First-principles data

Q: What does MACE-MPA-0 (machine-learned potential) give for GaLuY₃B₃ [Cm, monoclinic]?
A: The cell volume per atom is 18.6 Å³ per atom.

Task: estimate the MACE-MPA-0 (machine-learned potential) result for Sc2IrCu [Fm-3m] (+2.4% biaxial strain in the (110) plane).
Answer: cell volume per atom 17.4 Å³ per atom

Task: estimate the PBEsol result for NiFeZrSi₂ [I4̄m2, tetragonal].
Answer: cell volume per atom 13.3 Å³ per atom

Task: estimate the PBEsol result for RuIr₂MnV₂ [I4mm, tetragonal].
Answer: cell volume per atom 13.5 Å³ per atom

Q: What does HSE06 give for Rh₄Ti₂SiGe [Cmmm, orthorhombic] ((001) in-plane biaxial strain of -0.75%)?
A: The cell volume per atom is 13.5 Å³ per atom.

Q: What does SOGGA give for SnPb₄Te₅ [R3̄m, rhombohedral]?
A: The cell volume per atom is 32.4 Å³ per atom.

Q: What does PET-OMat-S (machine-learned potential) give for cubic lanthanum dihydride ((110) in-plane biaxial strain of +1%)?
A: The cell volume per atom is 15.3 Å³ per atom.
In the lab, unstrained LaH2 (Fm-3m) shows a volume of 15.17 Å³/atom (diffraction).

Task: estimate the vdW-DF3-opt2 result for SrS₃ (strontium trisulfide) [Aea2, orthorhombic].
Answer: cell volume per atom 24.3 Å³ per atom